First-principles data

With PET-MAD-S 1.6 (machine-learned potential), we obtain for PtBiS (space group #198) a shear modulus (Hill average) of 33.02 GPa, a Young's modulus (Hill average) of 88.75 GPa, an elastic constant C11 of 141.8 GPa, an elastic constant C12 of 71.45 GPa, an elastic constant C44 of 31.64 GPa and a Poisson's ratio (Hill average) of 0.344.
Calculations on Ti₂W₂Cu₃ (space group #156) with EAM (force field) (remark: without LO-TO splitting) yield a highest zone-center phonon of 375 cm⁻¹.
With vdW-DF2, we obtain for SrZnO₂ (space group #166) a hole mass (harmonic mean over directions) of 1.432 m_e, a shear modulus (Hill average) of 17.25 GPa, a Young's modulus (Hill average) of 47.39 GPa, an elastic constant C11 of 86.15 GPa and an elastic constant C12 of 36.53 GPa.
Calculations on In₅Bi₃S₃ (space group #25) with AK13 yield a reflectance at 589 nm of 35.46 %, an extinction coefficient at 589 nm of 1.284, a refractive index at 193 nm of 1.084 and an extinction coefficient at 193 nm of 1.692.
With HSE06, we obtain for Ni₄CuIn (space group #216) a density of states within about 0.2 eV of the Fermi level of 0.633 states/eV per atom.
Calculations on GeAs₄STe₆ (space group #164) (+1.5% biaxial strain in (0001), no Poisson relaxation) with GLLB-SC yield a calculated smallest direct gap of 0.598 eV.
Calculations on ZnMnF₆ (space group #149) with PBEsol+DMFT yield a largest lasting moment of a d shell in the paramagnet of 2.986 μB and a largest instantaneous moment of a d shell of 3.132 μB.
Calculations on NbAlCo (space group #194) (in the unit cell of NbRuCo) with r²SCAN yield a density of states within about 0.2 eV of the Fermi level of 0.464 states/eV per atom, a shear modulus (Hill average) of 80.14 GPa, a Young's modulus (Hill average) of 214.3 GPa, an elastic constant C11 of 350.6 GPa, an elastic constant C12 of 232.7 GPa and an elastic constant C13 of 122.0 GPa.
With rev-vdW-DF2, we obtain for HfTe2 (space group P63mc) (+1.6% biaxial strain in the (0001) plane, other dimensions held) a calculated band gap of 0.0 eV.
With CAM-B3LYP, we obtain for ZnCdSe₄ (space group #14) ([001]–[010] shear strain: +6.75%) a calculated band gap of 4.2 eV.
Calculations on anticotunnite Mg₂Ge with HSE06 yield a calculated band gap of 0.0 eV. In the lab, Mg2Ge (Fm-3m) shows a band gap of 0.54 eV (polycrystal).
With SevenNet-l3i5 (machine-learned potential), we obtain for BaNbAs₂ (space group #194) (remark: without LO-TO splitting) a highest zone-center phonon of 199 cm⁻¹.